{"formula": "monoclinic Al4N3P", "sg": "Cm, monoclinic", "case": "cell parameters taken from Ga4N3P", "xc": "PBEsol", "optical transition energy (median) [eV]": 6.098}
{"formula": "hexagonal Hf2FeCo3", "sg": "P6_3/mmc, hexagonal", "xc": "r2SCAN", "formation enthalpy [eV/atom]": -0.3}
{"formula": "trigonal Na2BeGeSb2", "sg": "P3m1, trigonal", "xc": "PET-OMAD-S (machine-learned potential)", "formation enthalpy [eV/atom]": -0.2}
{"formula": "orthorhombic Ir2Co3PtAl2", "sg": "Pmmm, orthorhombic", "xc": "PBEsol+DMFT", "largest lasting magnetic moment of any d shell in the paramagnetic regime [μB]": 0.744, "maximum short-time (τ = 0) d-shell moment [μB]": 1.609, "ratio of the quasiparticle effective mass to the band mass": 1.806}
{"formula": "monoclinic MgV2O2F8", "sg": "C2/m, monoclinic", "xc": "HSE06+D3", "calculated bandgap energy [eV]": 5.5}
{"formula": "monoclinic VAg5", "sg": "P2/m, monoclinic", "case": "external pressure of 1.5 GPa", "xc": "PBEsol", "cell volume per atom [Å3/atom]": 16}
{"formula": "FeSnAl", "sg": "I4mm", "xc": "r2SCAN", "minimum optical phonon frequency ω_min at the Γ point (imaginary modes negative) [1/cm]": 158.8}
{"formula": "monoclinic As4Se2S3", "sg": "C2/c, monoclinic", "case": "uniaxially strained by -2.4% along [100]", "xc": "MGGAC", "energy at which optical absorption first reaches 10 per micrometre [eV]": 2.291, "reflectivity R(λ = 589 nm) [%]": 30.37, "index of refraction at 589 nm": 3.413, "index of refraction at 193 nm": 2.078, "optical extinction coefficient at a wavelength of 193 nm": 1.775}
{"formula": "tetragonal Cu5Pt3", "sg": "P4/mmm, tetragonal", "xc": "SevenNet-l3i5 (machine-learned potential)", "cell volume per atom [Å3/atom]": 13}
{"formula": "hexagonal AuCu2Sn3", "sg": "P6_3/mmc, hexagonal", "xc": "sX-LDA", "calculated bandgap energy [eV]": 0.0}
{"formula": "trigonal NbMo5", "sg": "P-3m1, trigonal", "xc": "PET-OMAD-S (machine-learned potential)", "G_VRH [GPa]": 85.20, "polycrystalline Young's modulus (Hill) [GPa]": 228.8, "C11 [GPa]": 349.8, "C12 [GPa]": 179.2, "C13 [GPa]": 198.1, "C33 [GPa]": 330.3}
{"formula": "tetragonal CaPd5AlGa", "sg": "I4mm, tetragonal", "xc": "MS0", "formation enthalpy [eV/atom]": -0.8}
{"formula": "rhombohedral ZnMoF6", "sg": "R-3, rhombohedral", "xc": "PBEsol", "mass per unit volume [g/cc]": 4.288, "average distance from each atom to its closest neighbor [Å]": 1.963, "unit-cell parameter a [Å]": 5.149, "c-axis length [Å]": 13.93, "mean distance between the zinc site and the 6 closest atoms [Å]": 2.022}
{"formula": "monoclinic Sr3WS6", "sg": "C2/m, monoclinic", "xc": "SevenNet-0 (machine-learned potential)", "cell volume per atom [Å3/atom]": 26}
{"formula": "β-PbO", "sg": "Pbcm", "xc": "HSEsol", "calculated lowest direct bandgap [eV]": 3.375, "measured": "PbO (P4/nmm): smallest direct gap 2.84 eV (300 K, optical absorption)"}
{"formula": "tetragonal Hf2CoRh", "sg": "P4/mmm, tetragonal", "xc": "LDA", "cell volume per atom [Å3/atom]": 16}